{"formula": "CsNaSeF6", "sg": "P312", "case": "-1% biaxial strain in the (0001) plane", "xc": "DFT-HSE06", "calculated smallest direct gap [eV]": 5.892}
{"formula": "At2I", "sg": "C2", "xc": "rVV10", "density [g/cm³]": 6.644, "mean distance to the nearest neighbour [Å]": 3.081, "lattice constant a [Å]": 7.840, "lattice constant b [Å]": 4.599, "lattice constant c [Å]": 15.17, "β of the conventional cell [°]": 91.57}
{"formula": "γ′-GaSe", "case": "at 2 GPa", "measured": "GaSe (ε, P-6m2) at ambient pressure: smallest direct gap 2.13 eV (single crystal, 4.2 K, magneto-optical absorption)", "xc": "r²SCAN0", "calculated smallest direct gap [eV]": 2.574}
{"formula": "FeGaO₃", "sg": "P6₃/mmc, hexagonal", "measured": "FeGaO3 (orthorhombic Pc2_1n, Pna21): saturation moment per atom 0.09 μB (ceramic, 5 K, vibrating sample magnetometry)", "xc": "optB86b-vdW", "remark": "not the ground state", "net moment [μB per atom]": 1.0}
{"formula": "MnFe2Al2In", "sg": "I4/mmm", "xc": "MACE-MPA-0 (machine-learned potential)", "remark": "doubtful: it relaxed to a cell whose proportions differ from the given one's by over 8%", "energy of formation [eV per atom]": -0.1}
{"formula": "Ni₃S", "sg": "Cmcm, orthorhombic", "case": "ε_biax = +4.5% in the (001) plane, all other strains zero", "xc": "DFT (LDA)", "density of states within about 0.2 eV of the Fermi level [states/eV per atom]": 1.179}
{"formula": "Hf₄Ge₄Se₃S", "sg": "I4mm, tetragonal", "xc": "DFT-PBEsol", "shear modulus (Hill average) [GPa]": 82.37, "Young's modulus (Hill average) [GPa]": 202.7, "highest zone-centre vibration of the computed cell [cm⁻¹]": 260.7, "energy of mixing from HfGeSe and HfGeS in the P4/nmm structure [meV/atom]": 9.561, "Poisson's ratio (Hill average)": 0.230, "longitudinal speed of sound in a polycrystal [km/s]": 4.899}
{"formula": "PtNiSi₂", "sg": "Pmc2₁, orthorhombic", "case": "keeping the CoNiSi₂ lattice", "xc": "DFT-r2SCAN", "density of states within about 0.2 eV of the Fermi level [states/eV per atom]": 0.219}
{"formula": "2H-TaS₂", "case": "-1.5% uniaxial strain parallel to [11-20]", "measured": "unstrained TaS2 (P63/mmc): volume 19.18 Å³/atom (diffraction)", "xc": "HSE06+D3(BJ)", "volume [Å³ per atom]": 18}
{"formula": "B₂PSb", "sg": "R3m, rhombohedral", "case": "ε_biax = +3% in the (11-20) plane", "xc": "r²SCAN50", "calculated band gap [eV]": 2.7}
{"formula": "Mg₂Zn₅STe₆", "sg": "R3m, rhombohedral", "case": "keeping the Cd₂Zn₅STe₆ lattice", "xc": "LC-ωPBE+SOC", "calculated band gap [eV]": 5.7}
{"formula": "In2Pd3Zn", "sg": "P4/mmm", "xc": "optB88-vdW", "volume [Å³ per atom]": 17}